Compound & Symmetry & Case & Functional & Calculated bandgap energy [eV] & measured \\
\hline
InTeI & P21/c & sheet, 1 layer & r2SCAN+rVV10 & 1.65 & - \\
Al$_{3}$GaN$_{4}$ & Pm$\bar{3}$m, No. 221 & - & DFT (LDA) & 1.70 & Al0.75Ga0.25N (alloy, wurtzite, P63mc): band gap 5.25 eV (film, 300 K, deep-UV photoluminescence) \\
HfZrO$_{4}$ & Pc, No. 7 & - & r2SCAN+D3(BJ)-ATM & 4.48 & - \\
4H-SiC(10$\bar{1}$0) surface & - & H-terminated 8.0 Å slab & DFT-PBEsol & 2.63 & bulk SiC (4H, P63mc): band gap 3.27 eV \\
MoRe & R-3m & (10-10) surface, 5.6 Å film & DFT-PBE & 0.00 & bulk MoRe (phase not stated): band gap 0 eV (a metal, no gap) \\
rhombohedral BN & - & freestanding sheet, 1L nanosheet & hybrid DFT (HSE06) & 5.64 & BN (R3m): optical gap 6.15 eV (film, 1 layer, 4 K, deep-UV reflectance contrast) \\
KHg2 & Imma & (100) surface, 10.2 Å film & r2SCAN+SOC & 0.00 & bulk KHg2 (Imma): band gap 0 eV (a metal, no gap) \\
cubic CdTe(110) surface & - & d$_{slab}$ = 9.3 Å & HSE06@PBE & 2.04 & bulk CdTe (F-43m): band gap 1.45 eV (298 K) \\
Ca$_{2}$NH(11$\bar{2}$0) surface & P$\bar{3}$m1, No. 164 & d$_{slab}$ = 5.3 Å & hybrid DFT (HSE06) & 1.22 & - \\
Hf2CN & Pmmn & (010) surface, 9.1 Å film & DFT-PBEsol & 0.00 & - \\
Janus SnSSe & P3m1, No. 156 & freestanding sheet, 4 layers thick & r2SCAN+rVV10 & 0.72 & SnSSe (alloy, P-3m1): band gap 1.59 eV (nanostructure, diffuse reflectance) \\
CaPd2Ge2 & I4/mmm & (100) surface, 8.7 Å film & DFT-PBE & 0.00 & bulk CaPd2Ge2 (I4/mmm): band gap 0 eV (a metal, no gap) \\